Simulation summary

Formula  Symmetry  System  Method  Remark  Result  lab value
Mn3Fe2Co  Cm, no. 8  -  BEEF-vdW  doubtful: it includes the strain energy of another functional's geometry  ΔEf 0.12 eV atom⁻¹  -
Ga7N3As4  R3m, no. 160  -  BLYP  doubtful: it includes the strain energy of another functional's geometry  ΔEf -0.10 eV atom⁻¹  -
YFe2C2  I4/mmm, no. 139  -  HISS  -  volume 11.0 Å^3/atom  -
HgTaNi2  P4/mmm, no. 123  -  SevenNet-l3i5 (machine-learned potential)  -  lowest ω_opt(Γ) (< 0 if imaginary) 61.81 cm^-1  -
MnCoPtAu6  Cm, no. 8  -  SevenNet-0 (machine-learned potential)  -  ΔEf 0.04 eV atom⁻¹  -
Zn7Se6Te  R3m, no. 160  -  DFT-r2SCAN  -  ΔEf -0.79 eV atom⁻¹  -
C4H12Ge  Pnma  on the lattice of C4H12Si  HISS  -  electron effective mass 0.56 m0  -
ZrTiO4  Pmmm  +1.2% uniaxial strain along [010]  DFT-r2SCAN  -  largest O–ligand distance in the first coordination shell 2.137 angstrom; mean lateral strain ε_lat -0.153 %  -
SiSe2  P63/mmc, no. 194  -  DFT (LDA)  doubtful: it includes the strain energy of another functional's geometry  energy relative to the C2221 phase 274.3 meV per atom  -
MgCd2S3  P3m1, no. 156  -  DFT-PBEsol  -  electron effective mass 0.16 m0  -
LaFeO3  Imma, no. 74  under biaxial strain of -1.6% in the (001) plane  DFT-PBEsol  -  D(E) averaged from about 0.2 eV below to about 0.2 eV above EF 0.540 states/eV per atom; electron spin polarization in an energy window around EF -64.51 %; highest spin moment of any atom 2.377 μB  unstrained LaFeO3 (Pnma): ordered moment = 4.4 μB (for Fe, 110 K, neutron powder diffraction)
monoclinic benzene (C6H6)  P21/c, no. 14  under biaxial strain of -1.5% in the (001) plane  r2SCAN+D3(BJ)  doubtful  mh* (harmonic average over directions) 2.366 m0  -